PbHfO3 (lead hafnium oxide) (Ima2, No. 46) (applied [001]–[010] shear of +1.5%) was studied in DFT-HSE06, where its calculated band gap equals 3.18 eV. When unstrained PbHfO3 (perovskite, Pbam) is measured, the band gap is 3.4 eV (optical measurement). CsF6In2K (R3, No. 146) (+2.4% biaxial strain parallel to (10-10)) was studied in RS-DDH, where its calculated band gap equals 5.56 eV. X2-yttrium oxyorthosilicate (C2/c, No. 15) (+0.5% biaxial strain parallel to (010)) was studied in DFT-r2SCAN, where its calculated band gap equals 5.41 eV. Experiment gives unstrained Y2SiO5 (C2/c) an optical gap of 6.69 eV (8 K). Pt2S2Se4Zr (Cm, No. 8) was studied in optB88-vdW, where its calculated band gap equals 0.65 eV. BaCsFTe (P4/nmm, No. 129) was studied in RS-DDH, where its calculated band gap equals 2.51 eV. Ge2HfO8Ti (I-4, No. 82) was studied in DFT-HSE06, where its calculated band gap equals 4.31 eV. O6PdTa2 (P-42_1m, No. 113) was studied in DFT-HSE06, where its calculated band gap equals 1.67 eV. Al9Mn3Y (C2/m, No. 12) was studied in DFT-HSE06, where its calculated band gap equals 0.00 eV.